Within r2SCAN+SOC, Zn2InSb2 [I4/mmm] is found to have a volume per atom of 25.4 Å3/atom. Mg2TaO3 [P-3m1] was studied in PBEsol, where its bulk modulus B0 equals 207 GPa. HfPo [P63/mmc] was studied in r²SCAN, where its volume per atom equals 25.4 Å3/atom. Measurements on it find a volume of 23.95 Å³/atom (diffraction). Ba4YSbO8 [Cmmm] was studied in PBE0, where its computed smallest direct gap equals 5.659 eV. Ruddlesden-Popper Sr2SnO4 [I4/mmm] (-2% uniaxial strain along [110]) was studied in PBEsol, where its computed smallest direct gap equals 3.324 eV. As measured, unstrained Sr2SnO4 (Cmce) has an optical gap of 4.6 eV (roughly, at an unstated temperature, by optical absorption). Ca2Au2AsSb [P3m1] (+2% isotropic strain within the (0001) plane) was studied in HSE06, where its N(E) within ~0.2 eV of EF equals 0.036 states/eV per atom. CsNa2P [R3m] was studied in SevenNet-0 (machine-learned potential), where its lowest Γ-point phonon frequency excluding acoustic modes (imaginary reported as negative) equals 47.37 cm-1. KBaHgSb [P-43m] was studied in r²SCAN (remark: doubtful), where its extinction coefficient k at 589 nm equals 2.896. Ta2Ir3Co3 [Pm] was studied in PBEsol, where its volume per atom equals 13.3 Å3/atom. Cd3Hg2STe4 [R3m] was studied in PBEsol, where its bulk modulus B0 equals 44 GPa. Within AM05, BaTiO3 [Amm2] is found to have a volume per atom of 12.9 Å3/atom. When it is measured, the volume is 12.87 Å³/atom (diffraction). CoNi5 [P4/mmm] (+0.5% isotropic strain within the (001) plane) was studied in HSE06, where its computed energy gap equals 0.00 eV.